Calculated properties

Formula & Space group & System & Theory & Remark & Result & measured \\
\hline
perovskite rubidium calcium hydride & - & - & vdW-DF & - & Poisson's ratio (Voigt–Reuss–Hill average) 0.175; polycrystalline longitudinal elastic wave velocity vl 4.695 km/s; transverse sound velocity vt of the polycrystalline aggregate 2.945 km/s; ΘD (elastic) 360.0 K & - \\
Al3InGa6P10 & P1 & - & r2SCAN+D3(BJ) & doubtful: it includes the strain energy of another functional's geometry & In2Ga3P5–Al2Ga3P5 mixing energy (Imm2 endmembers as reference) 0.284 meV per atom & - \\
SrCaO2 & P4/mmm & (110) surface, 17.4 Å film & DFT (r2SCAN) & - & calculated lowest direct band-gap energy E_dir 3.030 eV & - \\
AgGaSc & P63/mmc & - & DFT (r2SCAN) & - & density of states within about 0.4 eV of the Fermi energy 0.625 states/eV per atom & - \\
CaV2O6 & C2/c & (110) surface, 14.0 Å film & hybrid DFT (HSE06) & - & electron affinity (EA) 3.27 eV & - \\
bismuth tantalate & P-1 & - & DFT (r2SCAN) & - & unit-cell parameter a 5.591 Å; unit-cell edge length b 7.696 Å; unit-cell edge length c 7.799 Å & a = 7.663, b = 5.588, c = 7.787 Å (neutron powder diffraction refinement, on the paper's own axes) \\
MoO6RbTe & P312 & (11-20) surface plane, 5.3 Å film & DFT (r2SCAN) & - & average nearest-neighbor distance 1.949 Å; vertical distance between the film's topmost and bottommost nuclei 4.512 Å; shortest interatomic distance 1.702 Å & - \\
Cs2H5N & Cm & (010) surface plane, 6.6 Å film & sX-LDA & - & valence band maximum below the vacuum level 3.85 eV & - \\
AuGaS2 & R-3m & - & DFT (r2SCAN) & - & V/N 20.2 A^3/atom & - \\
C4NZr5 & C2/m & neutral vacant C site (VC) (site 1 of 2), 30-atom cell & DFT (r2SCAN) & - & average outward movement of the atoms coordinating the defect site 0.111 Å; maximum atomic displacement in the host lattice 0.133 Å & - \\
N4OSr8 & F-43m & - & DFT (LDA) & - & effective mass of electrons 0.75 m_0 & - \\
C4GaTi8 & I4/m & - & MS0 & - & density of states within about 0.4 eV of the Fermi energy 0.552 states/eV per atom & - \\